CaTiN2 (Pmmn): calculated and measured properties

### Volume
| source | value | notes |
|---|---|---|
| LDA | 12.68 Å³/atom | calculated |
| r2SCAN | 13.35 Å³/atom | calculated |
| PBEsol | 13.09 Å³/atom | calculated |
| r2SCANh | 13.31 Å³/atom | calculated |
| r2SCAN+rVV10 | 13.23 Å³/atom | calculated |
| PET-OMAD-S (machine-learned potential) | 13.13 Å³/atom | calculated |
| BLYP | 14.03 Å³/atom | calculated |
| PBE | 13.55 Å³/atom | calculated |
| HSE06 | 13.31 Å³/atom | calculated |
| PET-OMat-S (machine-learned potential) | 13.63 Å³/atom | calculated |
| measured | 13.41 Å³/atom | 293 K, diffraction |